Computed values

PBE+D3(BJ) gives monoclinic Sn3TaSe5Te3 (space group Pm) a crystal density of 6.735 g/cm³, a mean nearest-neighbour (NN) spacing of 2.704 angstrom, a length of lattice vector a of 7.147 angstrom, a length of lattice vector b of 3.742 angstrom, a lattice parameter c of 12.15 angstrom and a conventional-cell β of 93.80 °.

DFT (PBEsol) predicts that orthorhombic VMgNaO4 (space group Cmcm) ([001] axis strained uniaxially by +1%) has a calculated min. direct gap of 3.637 eV.

rev-vdW-DF2 predicts that hexagonal NbPI (space group P-6m2) has an average DOS within approximately ±0.2 eV of the Fermi level of 0.922 states/eV per atom.

DFT (PBE) gives rock-salt LaAs (space group Fm-3m) (-2.4% (001) biaxial strain) an atomic volume of 28.5 Å^3/atom. Experimentally, unstrained LaAs (Fm-3m) has a volume of 28.72 Å³/atom (diffraction).

DFT (PBEsol) gives trigonal ZrHfCN (space group P3m1) an atomic volume of 12.1 Å^3/atom.

DFT (PBEsol) predicts that rhombohedral PbSi7C8 (space group R3m) has a formation energy from the elements of 0.06 eV atom⁻¹.

revPBE predicts that trigonal ordered W0.5Mo0.5N (space group P3m1) has an atomic volume of 12.0 Å^3/atom.

DFT (PBEsol) gives cubic Au4PF (space group P-43m) a crystal density of 10.59 g/cm³, a mean nearest-neighbour (NN) spacing of 2.201 angstrom, a length of lattice vector a of 5.084 angstrom and a P-site bond length averaged over the 4 nearest neighbours of 2.201 angstrom.

rev-vdW-DF2 gives an ultrathin sheet of SnSe2 (cell parameters taken from SnS2) an EA of 5.23 eV.

DFT (PBE) predicts that GeTiO3 (space group Amm2) (at 8 GPa) has an atomic volume of 11.7 Å^3/atom.

DFT (PBE) predicts that tetragonal Bi2CoTi4 (space group I4/mcm) has a formation energy from the elements of -0.32 eV atom⁻¹.

DFT (PBE) gives trigonal Mg3SbBi (space group P3m1) (-0.8% (0001) biaxial strain) an elastic strain energy of 0.552 meV/atom and an average in-plane normal stress (+ tensile, − compressive) of -0.719 GPa.

DFT (PBEsol) predicts that tetragonal AgLuS2 (space group I41/amd) (+1.6% (100) biaxial strain) has a direction-averaged hole mass mh (harmonic mean) of 0.526 m_0, an elastic strain energy of -0.763 meV/atom and an average in-plane normal stress (+ tensile, − compressive) of 1.330 GPa.

r2SCAN meta-GGA gives tetragonal Ni2YB2C (space group I4/mmm) (+2% (001) biaxial strain) an average DOS within approximately ±0.2 eV of the Fermi level of 0.419 states/eV per atom.

PBE+U predicts that orthorhombic SnMnRb2O3 (space group Pnma) has an atomic volume of 24.5 Å^3/atom.

DFT-LDA gives alpha-PbO2-type SnO2 (space group Pbcn) (+2% (010) biaxial strain) an elastic strain energy of 9.127 meV/atom and an average in-plane normal stress (+ tensile, − compressive) of 6.081 GPa.

DFT (PBEsol) predicts that orthorhombic Ni3Sb ([001] axis strained uniaxially by +2%) has an average DOS within approximately ±0.2 eV of the Fermi level of 0.776 states/eV per atom.

PET-OMAD-S (machine-learned potential) gives trigonal ordered Ge0.625Si0.375 (space group P3m1) ([11-20] axis strained uniaxially by -1%) an elastic strain energy of 0.837 meV/atom and an axial stress under uniaxial loading (tensile positive) of -1.223 GPa.

r2SCAN meta-GGA predicts that Ti2NbVN4 (space group Pmmm) (-3% biaxial strain in the (001) plane) has a longest N–X distance (X = first-shell neighbor) of 2.183 angstrom and a strain perpendicular to the (001) plane of 2.562 %.

DFT (PBE) gives orthorhombic Ca6SiGeO2 (space group Imm2) ([100] axis strained uniaxially by +2.4%) a longest Ge–X distance (X = first-shell neighbor) of 3.615 angstrom and a mean transverse normal strain of -0.396 %.

DFT (PBE) predicts that trigonal MoTiN2 (space group P3m1) has a length of lattice vector a of 2.889 angstrom, a lattice parameter c of 22.02 angstrom, a crystal density of 7.172 g/cm³, a mean nearest-neighbour (NN) spacing of 2.152 angstrom, a shortest Mo–neighbor distance in the first coordination shell of 2.183 angstrom and a longest Mo–X distance (X = first-shell neighbor) of 2.202 angstrom.

AM05 predicts that monoclinic Al3GaZn6O12 (space group Cm) (+2% (001) biaxial strain) has a calculated Eg of 1.52 eV.

PET-OMAD-S (machine-learned potential) predicts that monoclinic Ga2In4N3As3 (space group Cm) has a min. optical phonon freq. at Γ (imag. as negative) of 14.63 cm^-1.

HSE06 hybrid DFT gives tetragonal NbLiO3 (space group P4mm) a calculated Eg of 3.24 eV. In the lab, NbLiO3 (R3c) shows a band gap of 4.0 eV (approximate).

DFT (PBE) gives tetragonal GaRu (space group P4/mmm) (at a pressure of 3 GPa) a length of lattice vector a of 3.012 angstrom, a lattice parameter c of 3.016 angstrom, a crystal density of 10.37 g/cm³, a mean nearest-neighbour (NN) spacing of 2.609 angstrom and a Ru-site bond length averaged over the 12 nearest neighbours of 2.744 angstrom.

PET-OMAD-S (machine-learned potential) gives monoclinic NbO2 (space group C2/m) (+2.25% (001) biaxial strain, out-of-plane dimension fixed) an elastic strain energy of 25.28 meV/atom and an average in-plane normal stress (+ tensile, − compressive) of 9.436 GPa.

GFN1-xTB (tight binding) predicts that tetragonal ordered GaP0.5As0.5 (space group P-4m2) (+1% (100) biaxial strain) has an elastic strain energy of 1.714 meV/atom and an average in-plane normal stress (+ tensile, − compressive) of 1.211 GPa.

r2SCAN meta-GGA gives trigonal NbTiS3Te (space group P3m1) a calculated Eg of 0.00 eV.

rVV10 gives VMoTe4 (space group P2/m) (remark: doubtful) an average DOS within approximately ±0.2 eV of the Fermi level of 0.653 states/eV per atom.

BLYP predicts that orthorhombic CuPdCoFe (space group Pmmm) (+3% (001) biaxial strain) has an average DOS within approximately ±0.2 eV of the Fermi level of 0.883 states/eV per atom, an average band velocity magnitude at EF of 2.850 10⁵ m/s, a spin polarisation near the Fermi level of -64.71 % and a highest spin magnetic moment among all atomic sites of 2.959 μ_B.

GW (G0W0 from PBE) gives orthorhombic ZnCa3F8 (space group Cmmm) a calculated min. direct gap of 8.422 eV.

PET-MAD-S 1.6 (machine-learned potential) gives cubic SrTiO3 (space group Pm-3m) (+1% biaxial strain in the (001) plane) an atomic volume of 12.1 Å^3/atom. As measured, unstrained SrTiO3 (Pm-3m) has a volume of 11.91 Å³/atom (diffraction).